At the HSE level, rhombohedral AuMgCl₃ (R-3) shows a calculated direct band gap of 3.742 eV. At the r²SCAN level, monoclinic In₂TlRbCl₄ (P2/m) shows an E_form of -1.29 eV/atom. According to r²SCAN, Cu6ZnO8 (Fm-3m) (-1% uniaxial strain along [111]) has a DOS within ~0.4 eV of E_F of 0.457 states/eV per atom, an energy relative to the unstrained structure of 0.481 meV per atom and a tension-positive uniaxial stress of -0.837 GPa. At the r²SCAN level, tetragonal Mo₂CdCaO₈ (I-4) shows a 50th-percentile optical transition energy of 7.561 eV. At the SevenNet-l3i5 (machine-learned potential) level, cubic Ag₇YO₁₂ (Im-3) shows an E_form of -0.33 eV/atom. At the r²SCAN+D3(BJ) level, monoclinic PS₃F (Pc) (+1.2% isotropic strain within the (100) plane) shows a calculated band-gap energy of 2.38 eV. At the r²SCAN+D3(BJ) level, rhombohedral cesium oxide (Cs₂O) (R-3m) shows a conduction-band effective mass of 0.38 m_0. According to SevenNet-0 (machine-learned potential), Cr7Ir (P4/mmm) has a C44 of 23.96 GPa, a Poisson's ratio (Voigt–Reuss–Hill average) of 0.435, a polycrystalline longitudinal sound velocity of 5.344 km s⁻¹, a polycrystalline shear wave velocity of 1.810 km s⁻¹ and a Θ_D (elastic) of 267.8 K. At the revTPSS level, cubic CdLa₂S₄ (Fd-3m) shows an atomic volume of 28.9 A^3/atom. At the HSE level, tetragonal NiCrYBaO₅ (P4mm) shows a total magnetic moment per atom of 0.33 μB per atom. At the r²SCAN level, Y2Ni2Si (Immm) shows an atomic volume of 17.8 A^3/atom. At the HSE level, Sn2BO3Br (P321) shows an E_form of -1.64 eV/atom. Experimentally, unstrained AgInO2 (R-3m) has a volume of 14.63 Å³/atom (diffraction). At the r²SCAN level, delafossite silver indium oxide (-2% isotropic strain within the (11-20) plane) shows an atomic volume of 14.5 A^3/atom. At the r²SCAN level, rhombohedral Nb₅TaC₆ (R32) (-0.5% isotropic strain within the (0001) plane) shows a DOS within ~0.4 eV of E_F of 0.405 states/eV per atom, an energy relative to the unstrained structure of 1.169 meV per atom and an avg. in-plane stress (+ = tension) of -2.760 GPa. According to r²SCAN, tetragonal TaTiO₄ (I-4m2) (+1.6% isotropic strain within the (001) plane) has an out-of-plane strain ε_⊥ for the (001) orientation of -2.060 %. According to GGA-PBEsol, orthorhombic RuPuB₄ (Cmmm) (+3% strain applied along the [010] axis) (remark: not the ground state) has an atomic volume of 10.1 A^3/atom.